First-principles data

VRh (space group Cmmm), +1.6% uniaxial strain along [001] / DFT-PBEsol / minimum optical phonon frequency ω_min at the Γ point (imaginary modes negative): 139.6 cm⁻¹
wurtzite AlP / DFT-HSE06 / theoretical bandgap: 2.67 eV; vs observed: AlP (F-43m): band gap = 2.45 eV (300 K)
Al4SeS3Cl4 (space group P3m1) / rVV10 (remark: doubtful) / directional harmonic mean hole mass ⟨1/m_h*⟩⁻¹: 1.261 m_e
Pd₃Zr (space group I4/mmm, #139) / DFT-PBEsol / theoretical bandgap: 0.00 eV
PtBe₅ (space group F-43m, #216), -3.6% (001) biaxial strain / MS0 / V/N: 8.2 Å3/atom
rock-salt GaAs (space group Fm-3m) / HISS / V/N: 18.6 Å3/atom; vs observed: GaAs (F-43m): volume = 22.59 Å³/atom (diffraction)
CoRhCaP₂ (space group I-4m2, #119), shear strain of +1.5% between the [110] and [001] directions / DFT-r2SCAN / mean nearest-neighbour (NN) spacing: 2.452 Å / minimum distance from Rh to its nearest neighbors: 2.313 Å / longest Rh bond length in the first coordination shell: 2.321 Å
HfTiMoCu (space group P4mm) / DFT-PBEsol / N(E) within ~0.2 eV of E_F: 0.895 states/eV per atom / avg. Fermi velocity v_F: 3.490 10⁵ m/s / polycrystalline shear modulus in the Voigt-Reuss-Hill approximation: 53.32 GPa / E_VRH: 143.2 GPa / C11: 241.7 GPa / C12: 128.2 GPa